First-principles data

* SnCoMn2 (F-43m, No. 216), +2% equibiaxial strain in (111): DFT-PBEsol (remark: doubtful) volume 13.3 Å³/atom
* Ru2MoZr3 (P4/mmm, No. 123): DFT-PBEsol volume 17.2 Å³/atom
* PbGe3 (P-4m2, No. 115): WC volume 27.0 Å³/atom
* Cu4MgP2 (P4_2/mnm, No. 136): DFT-r2SCAN volume 13.5 Å³/atom
* SnCd2SiAs4 (I-42m, No. 121), +3.6% strain applied along the [100] axis: DFT-r2SCAN volume 26.3 Å³/atom
* V3NbO10 (P1, No. 1): DFT-HSE06 volume 18.9 Å³/atom
* Ni2Al3 (Immm, No. 71): DFT (LDA) volume 12.5 Å³/atom
* As2OSe2 (C2/m, No. 12): rVV10 volume 21.9 Å³/atom
* ordered MgSe0.5Te0.5 (I-42d, No. 122): PET-MAD-S 1.6 (machine-learned potential) volume 29.8 Å³/atom
* Au2AsPO8 (C2, No. 5), +3.6% strain applied along the [010] axis: SCAN+rVV10 (remark: doubtful: it relaxed to a cell whose proportions differ from the given one's by over 8%) volume 14.2 Å³/atom
* Cd2NF (I4_1/amd, No. 141): DFT-r2SCAN volume 14.6 Å³/atom
* ScCaS2 (R-3m, No. 166): DFT (LDA) volume 18.7 Å³/atom
* wurtzite magnesium telluride, +3% equibiaxial strain in (0001): PBEsol+D3(BJ) volume 33.0 Å³/atom; vs experiment: unstrained MgTe (P63mc): volume = 32.42 Å³/atom (diffraction)
* InFrTe2 (P6_3/mmc, No. 194): DFT-r2SCAN volume 38.8 Å³/atom
* LiN3 (R-3m): MS-PBEl volume 11.6 Å³/atom
* Na2SbO3F (I4mm, No. 107): DFT-r2SCAN volume 13.0 Å³/atom
* W2IrRh5 (Amm2): DFT-PBEsol volume 13.9 Å³/atom
* CdBa4Te5 (I4/mmm, No. 139): DFT-r2SCAN volume 41.4 Å³/atom
* PbLu2Br2 (R-3m, No. 166): HSE06+D3(BJ) volume 28.9 Å³/atom
* Sc2HfN (Immm), -2.4% biaxial strain in the (001) plane: DFT-PBEsol volume 17.0 Å³/atom
* InSn3O (Pm-3m, No. 221), +2% equibiaxial strain in (001): DFT-PBEsol volume 23.1 Å³/atom
* ordered InP0.8Sb0.2 (Cm, No. 8), +3% strain applied along the [100] axis: Hartree-Fock volume 28.9 Å³/atom
* Heusler InCu2Sc: DFT-r2SCAN volume 16.1 Å³/atom; vs experiment: volume = 16.09 Å³/atom (diffraction)
* scheelite-type lutetium orthovanadate, -2.4% equibiaxial strain in (110): DFT-r2SCAN volume 11.0 Å³/atom; vs experiment: unstrained LuVO4 (I41/amd): volume = 12.80 Å³/atom (298 K, diffraction)
* Ru3Ti2P2 (R3m, No. 160): DFT-HSE06 volume 13.9 Å³/atom
* MnRuCoAl (F-43m): PET-OMat-S (machine-learned potential) volume 12.4 Å³/atom
* Ga3AuPt2Mg3 (P-62m, No. 189): DFT-r2SCAN volume 17.3 Å³/atom
* B5Al2P4As3 (R3m): DFT-PBEsol volume 14.6 Å³/atom
* ordered Mo2Si0.25Ge0.75 (P422, No. 89): DFT-PBEsol volume 14.8 Å³/atom
* BaAl2O4 (P6322): rigid-ion Morse (force field) volume 14.8 Å³/atom; vs experiment: volume = 14.88 Å³/atom (diffraction)
* SnAgMg (F-43m, No. 216): AM05+SOC volume 22.3 Å³/atom
* Ag2CaSiSe4 (I222, No. 23): DFT-HSE06 volume 24.9 Å³/atom